## Ag$_{3}$S$_{3}$TeV (R3m)
DFT-PBEsol results
formation energy from the elements: -0.33 eV per atom

## Se$_{6}$Si$_{5}$ (C2/m)
DFT-r2SCAN results
calculated energy gap: 0.00 eV

## ordered Ga$_{0.8}$Al$_{0.2}$Sb (Cm), (11-20)-plane biaxial strain: +1.6%, cell clamped out of plane
DFT-r2SCAN results
calculated energy gap: 0.25 eV
experimental value: Ga0.8Al0.2Sb (alloy, F-43m): band gap = 0.94 eV (300 K, cast ingot, p-type 8.6e17 to 2.8e18 cm-3, optical)

## rocksaline MgMoN$_{2}$
DFT-r2SCAN results
volume per atom: 9.6 A^3/atom
experimental value: volume = 9.68 Å³/atom (298 K, diffraction)

## CrNiW (Imma), (010) in-plane biaxial strain of +1%
optPBE-vdW results
volume per atom: 12.9 A^3/atom

## IrRb$_{4}$S$_{4}$ (C2/m)
PBEsol+SOC results
remark: not the ground state
net magnetic moment μ: 0.31 Bohr magnetons per atom

## Hg$_{2}$Mg$_{3}$Te$_{6}$Zn (Cm)
MACE-MPA-0 (machine-learned potential) results
formation energy from the elements: -0.58 eV per atom

## BGe$_{2}$Mn$_{6}$ (P-62m), uniaxial [11-20] strain of +1%
DFT-PBEsol results
net magnetic moment μ: 0.79 Bohr magnetons per atom

## Al$_{2}$AsIn$_{4}$P$_{5}$ (P3m1), (0001) in-plane biaxial strain of +0.8%
GFN1-xTB (tight binding) results
volume per atom: 24.9 A^3/atom

## antiperovskite Sc3InN (Pm-3m), +0.5% uniaxial strain along [001]
DFT-r2SCAN results
volume per atom: 17.8 A^3/atom
experimental value: unstrained Sc3InN (Pm-3m): volume = 17.60 Å³/atom (diffraction)

## Y4SeTe5 (C2/m), +2.4% biaxial strain in the (010) plane
DFT-PBEsol results
volume per atom: 33.2 A^3/atom

## ClHSTi (R3m)
r2SCAN+D3(BJ) results
electron band mass: 1.66 m₀

## Zr2Ti2Au (Cmmm)
PET-OMat-S (machine-learned potential) results
remark: without LO-TO splitting
highest optical phonon frequency at Γ: 226 cm^-1

## Nb2WSiGe5 (C2)
DFT (LDA) results
remark: doubtful: it includes the strain energy of another functional's geometry
formation energy from the elements: -0.32 eV per atom

## Cs2InCrBr6 (Fm-3m)
DFT-PBEsol results
remark: not the ground state
net magnetic moment μ: 0.30 Bohr magnetons per atom

## ordered SnCd$_{3}$Se$_{3}$Te$_{0.5}$S$_{0.5}$ (Imm2)
DFT-PBEsol results
volume per atom: 23.4 A^3/atom